DFT results

According to PBEsol, SbAl4BAs6 (space group P3m1) has a near-Fermi-level density of states (DOS, window half-width ≈ 0.4 eV) of 0.314 states/eV per atom.
According to PBEsol, YbSbO4 (space group No. 141) (remark: without LO-TO splitting) has a top zone-centre optical mode of 818 1/cm. In experiments on YbSbO4 (monoclinic, alpha-PrSbO4 type, P21/c), the highest zone-centre phonon is 746 cm⁻¹ (powder, Raman spectroscopy).
At the PBEsol level, Nb5B6 (space group No. 65) ((100) biaxial strain, ε = -1.6%) shows a near-Fermi-level density of states (DOS, window half-width ≈ 0.4 eV) of 0.264 states/eV per atom, a strain energy Es of 10.87 meV per atom and a mean in-plane normal stress in the tension-positive convention of -10.54 GPa.
According to r2SCAN, SnCd5S2Se4 (space group No. 12) has a mean atomic volume of 23 Å³/atom.
According to rigid-ion Morse (force field), MgZn2O3 (space group No. 164) ((0001) biaxial strain, ε = -0.8%) has a strain energy Es of 1.428 meV per atom and a mean in-plane normal stress in the tension-positive convention of -3.144 GPa.
According to PBEsol, D03 Mn3Si (ε_[111] = -1%, uniaxial) (remark: doubtful) has a calculated Eg of 0.0 eV. When unstrained Mn3Si (Fm-3m) is measured, the band gap is 0 eV (metallic, no gap).
According to PET-OMat-S (machine-learned potential), Ti4WMn5 (space group No. 123) has a stiffness matrix element C44 of 51.61 GPa, a νH of 0.323, a polycrystalline longitudinal elastic wave velocity vl of 5.826 km/s, a polycrystalline transverse sound velocity of 2.979 km/s and a Debye temperature (elastic) of 419.2 K.
According to PBEsol, AuMg5Ga4 (space group No. 166) has a ΔHf of -0.2 eV/atom.